Computed values

trigonal MgCd$_3$Se$_2$Te$_2$ [P3m1, #156], P = 8 GPa by DFT (r2SCAN) → V/N 27.6 Å³ per atom
AuAg [Pmma] by EAM (force field) → V/N 16.9 Å³ per atom
trigonal In$_5$GaSb$_5$As [P3m1, #156] by DFT-PBEsol → V/N 32.5 Å³ per atom
wurtzite AlN [P63mc] by revTPSS → V/N 10.5 Å³ per atom [lab value: volume 10.43 Å³/atom (diffraction)]
orthorhombic MnW$_3$B$_8$ [Fmmm, #69] by r2SCAN+rVV10 (remark: not the ground state) → V/N 8.6 Å³ per atom
trigonal LiSrRhF$_6$ [P312, #149] by DFT-PBEsol → V/N 13.8 Å³ per atom
orthorhombic Pb$_4$Se$_3$Te [Cmmm, #65] by DFT (LDA) → V/N 28.3 Å³ per atom
CaVNiSb2 [F222] by DFT-PBEsol → V/N 21.1 Å³ per atom
orthorhombic HfMoGe [Pnma, #62], ε$_{biax}$ = +1% in the (010) plane by DFT (r2SCAN) → V/N 17.2 Å³ per atom
orthorhombic In$_4$AlP$_4$As [Imm2, #44], ε$_{biax}$ = +1.5% in the (010) plane by PET-OMAD-S (machine-learned potential) → V/N 25.3 Å³ per atom
orthorhombic PbCdSn$_2$Te$_4$ [Pmmm, #47] by r2SCAN+rVV10 → V/N 31.2 Å³ per atom
SiC [Cmmm], -0.8% biaxial strain in the (001) plane by PBEsol+D3(BJ) → V/N 14.1 Å³ per atom [lab value: unstrained SiC (24-layer polytype, R3m): volume 10.37 Å³/atom (diffraction)]
tetragonal Zr$_4$AgGa [I422, #97] by DFT (r2SCAN) → V/N 20.8 Å³ per atom
Pb3Ge2Se2Te3 [R3m] by PET-OMAD-S (machine-learned potential) → V/N 28.3 Å³ per atom
tetragonal Ba$_4$SbAs [P4/mmm, #123] by PET-OMat-S (machine-learned potential) → V/N 44.1 Å³ per atom
orthorhombic Sc$_2$InGaN$_4$ [Cmmm, #65] by DFT-PBEsol → V/N 11.1 Å³ per atom